TiSb2, (101) surface slab, approximately 11 Å thick, with Pb on the outermost Sb sites
functional: DFT (LDA)
vacuum work function: 4.19 eV

Cs2SnCl6 [Fm-3m], (111) face, 11.5 Å thick
functional: HSEsol
theoretical E_gap: 4.06 eV
experiment: bulk Cs2SnCl6 (vacancy-ordered double perovskite, Fm-3m): band gap 3.9 eV

beta-FeB, (001) face, 9.9 Å thick
functional: DFT-PBEsol
vacuum work function: 4.85 eV
experiment: FeB (Pnma): work function 3.6 eV

ZrTiO4 [Pmma]
functional: rigid-ion Morse (force field)
mean atomic volume: 13.0 Å³ per atom

GaAl5N6, (10-10) surface slab, thickness ≈ 9 Å, indexed as {11-20} in the underlying hexagonal cell, Sc substituted for the outermost Al
functional: DFT (LDA)
E_vac − E_CBM: 2.04 eV

Sc3Al2N5 [I4/mmm]
functional: DFT (r2SCAN)
mean atomic volume: 10.4 Å³ per atom

TiS2 [P-3m1], sheet, 1 layer
functional: RPBE
theoretical E_gap: 0.00 eV
experiment: TiS2 (P-3m1): band gap 1.0 eV (film, 1 layer, ARPES)

MgZnO2, (010) surface slab, thickness ≈ 11 Å, indexed as {10-10} in the underlying hexagonal cell, Cu substituted for the outermost Mg
functional: DFT-PBEsol
density of states N(E) averaged over approximately E_F ± 0.2 eV: 0.320 states/eV per atom
degree of spin polarisation around E_F: -19.72 %
largest single-site spin moment (m_max): 0.353 μB

Zr2Sc4VTe2 [Amm2]
functional: DFT-PBE
remark: doubtful: it includes the strain energy of another functional's geometry
formation enthalpy: -0.54 eV/atom

Fe2Ni2B3 [C2/c], P atom occupying a B lattice site (10-fold site), x_P = 8.33%
functional: DFT-PBEsol
unit-cell parameter a: 6.428 angstrom
unit-cell parameter b: 4.810 angstrom
c: 7.848 angstrom
mean dopant-site bond length (CN = 10): 2.241 angstrom
atomic volume change ΔΩ/Ω_0: 2.428 %

MoIr [P-6m2], (11-20) surface, 9.6 Å film
functional: DFT-PBE
density of states N(E) averaged over approximately E_F ± 0.2 eV: 0.975 states/eV per atom

Fe2O3 [R-3c], (0001) face, 4.4 Å thick
functional: DFT-PBE
remark: doubtful
average nearest-neighbor distance: 1.805 angstrom
slab thickness between the outermost nuclei: 3.232 angstrom
shortest nearest-neighbor distance: 1.781 angstrom

InGa2AlP4 [Cm], (010) face, 5.9 Å thick
functional: MACE-MPA-0 (machine-learned potential)
surface energy γ: 0.68 J/m²

wurtzite GaAs [P63mc]
functional: DFT-PBEsol
mean atomic volume: 22.6 Å³ per atom
experiment: GaAs (F-43m): volume 22.59 Å³/atom (diffraction)

Hf3SSe5 [P3m1], Ti substituting for Hf (site 1 of 3), 1 in 12
functional: PBE+D3(BJ)
substitution energy: 1.02 eV

CdZnO2 [P3m1], neutral Cd vacancy, 36-atom cell
functional: DFT (r2SCAN)
cell spin magnetic moment: 2 μB
largest single-site spin moment (m_max): 0.346 μB

MgCN2 [R-3m], neutral O in an interstitial position, 32-atom supercell, referenced to the pure elements
functional: DFT-PBEsol
formation energy E_f: 0.98 eV

SnGeSiN4 [P2_1/m]
functional: PET-OMat-S (machine-learned potential)
VRH shear modulus G: 69.20 GPa
polycrystalline Young's modulus (Hill): 182.1 GPa
polycrystalline Poisson's ratio ν (Hill average): 0.316
theoretical Vickers hardness (H_v, empirical model): 10.45 GPa
polycrystalline longitudinal sound velocity: 7.240 km s⁻¹
polycrystalline shear wave velocity: 3.756 km s⁻¹

Al2PAs [R3m], (11-20) face, 6.0 Å thick
functional: HSEsol
theoretical E_gap: 0.97 eV

LaCo3Ni2 [Cmmm]
functional: DFT (r2SCAN)
density of states N(E) averaged over approximately E_F ± 0.4 eV: 0.918 states/eV per atom
degree of spin polarisation around E_F: -68.43 %
largest single-site spin moment (m_max): 1.678 μB

2H-Ge, (11-20) face, H-passivated thin film, t = 8.0 Å
functional: PBEsol+D3(BJ)
E_vac − E_CBM: 2.96 eV

SnCuO2 [P4mm], two-dimensional (2D) nanosheet, thickness 1 layer
functional: DFT (LDA)
remark: doubtful
vacuum work function: 5.31 eV

ScCu3In2O6 [P-3m1], Pb atom occupying a Cu lattice site (site 2 of 2), site fraction 1/9
functional: DFT-PBEsol
unit-cell parameter a: 3.282 angstrom
c: 17.53 angstrom
mean dopant-site bond length (CN = 2): 2.276 angstrom
atomic volume change ΔΩ/Ω_0: 2.216 %

MgCd2ZnO4 [P3m1], Sb atom occupying a Cd lattice site (site 1 of 2), site fraction 1/8
functional: DFT (LDA)
remark: doubtful: it includes the strain energy of another functional's geometry
substitution energy: 1.05 eV